tetragonal PbTiO3 (space group P4mm), +1.5% shear strain between [001] and [100] by rMS-RPBEl → energy difference ΔE with respect to the unstrained lattice 0.340 meV atom⁻¹, shear stress τ 0.527 GPa
AgAuZnGeTe4 (space group I-4) by PET-MAD-S 1.6 (machine-learned potential) → elastic constant C44 23.09 GPa, Poisson's ratio (Voigt–Reuss–Hill average) 0.341, polycrystalline P-wave velocity 3.269 km/s, transverse wave speed c_T in a polycrystalline solid 1.606 km/s, elastic Debye temperature θ_D 172.3 K
tetragonal W₂Rh₂CuAl₃ (space group P4mm), using the W₂Ag₂CuAl₃ cell parameters by PBEsol → basal-plane resistivity due to electron-phonon scattering at room temperature 45.11 micro-ohm cm, e-ph resistivity at room temperature (I ∥ c) 130.2 micro-ohm cm, λ 0.381, 300 K electron mean free path 3.803 nm
TiS3 (space group Cmcm) by HSE06+D3(BJ) → calculated minimum direct energy gap 0.927 eV; vs expt.: TiS3 (P21/m): band gap 0.9 eV (77 K, photocurrent spectroscopy)
orthorhombic strontium trisulfide (SrS₃) (space group Aea2) by SOGGA (remark: without LO-TO splitting) → highest phonon wavenumber at q = 0 (without LO–TO splitting) 476 1/cm
tetragonal YZnNiSn₂ (space group I4̄m2) by r2SCAN+rVV10 → DOS within ~0.2 eV of E_F 0.232 states/eV per atom
BaSr3S4 (space group P4/mmm) by PBEsol → bulk modulus B 51 GPa
rhombohedral PRhF₆ (space group R3̄) by SevenNet-0 (machine-learned potential) → cell volume per atom 12.8 Å³/atom
rhombohedral Mo₂Si₃C₅ (space group R3m) by SOGGA → DOS within ~0.2 eV of E_F 0.358 states/eV per atom
orthorhombic Ti₂HfCN₂ (space group Imm2) by AM05 → DOS within ~0.2 eV of E_F 0.369 states/eV per atom
tetragonal Ti₂W₂Ru (space group I4/mmm) by RPA@r2SCAN → E_f -0.32 eV/atom
Hf2Zr2CN3 (space group Cmmm) by HSE06 → calculated E_g 0.00 eV
trigonal Hf₂TiSe₃Te₃ (space group P3m1), external pressure of 2 GPa by WC → DOS within ~0.2 eV of E_F 0.309 states/eV per atom
TaSe2 (space group R-3m), -2.25% uniaxial strain along [11-20] by HSE06+D3(BJ) → DOS within ~0.2 eV of E_F 0.400 states/eV per atom, mean Fermi velocity ⟨v_F⟩ 6.817 10⁵ m/s, energy difference ΔE with respect to the unstrained lattice 4.749 meV atom⁻¹, stress along the uniaxial loading direction (positive for tension) -3.399 GPa
rhombohedral Hg₂Zn₅S₅Te₂ (space group R3m) by r²SCAN (remark: without LO-TO splitting) → highest phonon wavenumber at q = 0 (without LO–TO splitting) 330 1/cm
orthorhombic Cu₂In (space group Cmcm), +1.5% (001) biaxial strain by CHGNet 0.3.0 (machine-learned potential) (remark: without LO-TO splitting) → highest phonon wavenumber at q = 0 (without LO–TO splitting) 207 1/cm